We ran MACE-MPA-0 (machine-learned potential) on yttrium monotelluride (space group P-6m2, No. 187) (biaxially strained by +2.25% in the (0001) plane) and found that its lowest optical phonon at the zone centre (negative if imaginary) is 124.9 cm⁻¹. We ran PBE+D3(BJ) on Ga4TeSeS2 (space group P3m1, No. 156) and found that its hole mass (harmonic mean over directions) is 0.243 m_e. When Sr3CdF8 (space group Pm-3m, No. 221) is calculated with PBE, the hole mass (harmonic mean over directions) is 3.750 m_e, the shear modulus (Hill average) is 26.27 GPa, the Young's modulus (Hill average) is 70.12 GPa, the elastic constant C11 is 124.7 GPa and the elastic constant C12 is 43.52 GPa. When titanium(IV) oxide (space group P3221, No. 154) is calculated with GFN1-xTB (tight binding) (remark: without LO-TO splitting), the top optical phonon is 840 cm-1. Experimentally, TiO2 (rutile, P42/mnm) has a highest zone-centre phonon of 826 cm⁻¹ (single crystal, B2g mode). When LaAgZnAs2 (space group P3m1, No. 156) (+5.4% [1-100]/[0001] shear strain) is calculated with GW (G0W0@PBE), the theoretical band gap is 0.4 eV. We ran PBE+D3(BJ) on SnZnO2 (space group P4mm, No. 99) (remark: without LO-TO splitting) and found that its top optical phonon is 515 cm-1. We ran MS2 on hexagonal close-packed platinum and found that its volume is 15 Å³/atom. Measurements on Pt (Fm-3m) find a volume of 15.09 Å³/atom (diffraction). When HfTi7Si8 (space group Pm, No. 6) (under biaxial strain of -4.5% in the (001) plane, other dimensions fixed) is calculated with PBEsol, the density of states within about 0.4 eV of the Fermi level is 0.355 states/eV per atom, the energy relative to the unstrained cell is 83.75 meV/atom and the mean in-plane stress, positive in tension is -21.25 GPa. We ran vdW-DF-C09 on TiMoN2 (space group P-6m2, No. 187) and found that its theoretical band gap is 0.0 eV. When CaHfO2F2 (space group R3m, No. 160) (under uniaxial strain of -2.4% in the [11-20] direction) is calculated with LDA, the energy relative to the unstrained cell is 4.105 meV/atom and the uniaxial stress, positive in tension is -4.557 GPa. We ran PBE on Fe3Rh3AsP2 (space group Pm, No. 6) and found that its volume is 13 Å³/atom. When Al4GaB7N12 (space group P3m1, No. 156) is calculated with vdW-DF-cx (remark: doubtful: it includes the strain energy of another functional's geometry), the energy of formation is -1.2 eV/atom. When hcp zinc metal (space group P63/mmc, No. 194) (under uniaxial strain of +2% in the [0001] direction) is calculated with PBE+D3(BJ) (remark: doubtful), the mean Fermi velocity is 14.98 10⁵ m/s and the energy relative to the unstrained cell is 1.600 meV/atom. When Al2SeS (space group P3m1, No. 156) (biaxially strained by +3% in the (0001) plane) is calculated with PBE+D3(BJ), the volume is 24 Å³/atom. We ran PET-OMAD-S (machine-learned potential) on Li2PtIn (space group F-43m) and found that its energy of formation is -0.6 eV/atom. When LiCu3O2 (space group R-3m, No. 166) is calculated with PBE, the lowest optical phonon at the zone centre (negative if imaginary) is 73.77 cm⁻¹. We ran rev-vdW-DF2 on L10 CoNi (pressurized to 15 GPa) (remark: without LO-TO splitting) and found that its top optical phonon is 315 cm-1. We ran PBE on Ge3C (space group P-4m2, No. 115) (under uniaxial strain of +1% in the [100] direction) and found that its density of states within about 0.2 eV of the Fermi level is 0.116 states/eV per atom, its energy relative to the unstrained cell is 0.522 meV/atom and its uniaxial stress, positive in tension is 1.226 GPa. We ran rev-vdW-DF2 on HfZrN2 (space group C2/m, No. 12) (atomic ordering with C2/m symmetry) and found that its density of states within about 0.4 eV of the Fermi level is 0.314 states/eV per atom. We ran SevenNet-l3i5 (machine-learned potential) on Fe5MnO8 (space group F-43m) and found that its shear modulus (Hill average) is 41.74 GPa, its Young's modulus (Hill average) is 110.3 GPa, its elastic constant C11 is 132.9 GPa, its elastic constant C12 is 87.80 GPa, its elastic constant C44 is 63.01 GPa and its Poisson's ratio (Hill average) is 0.321. We ran PBE on Sb2ClBr5 (space group Amm2, No. 38) (remark: doubtful) and found that its mean electron mass is 1.41 m_e. When CoPt (space group Pm-3m, No. 221) is calculated with r²SCAN, the net moment is 1.2 μB/atom. In experiments on CoPt (P4/mmm), the net moment is 1.2 μB/atom. When SnSi2O6 (space group C222) (+1.2% uniaxial strain along [010]) is calculated with PBEsol, the longest distance from Si to its first shell of neighbours is 1.624 Å and the mean transverse strain is -0.398 %. We ran PBE+D4 on GaAl2PAs2 (space group Imm2, No. 44) (constrained to the InAl2PAs2 lattice) and found that its hole mass (harmonic mean over directions) is 0.172 m_e.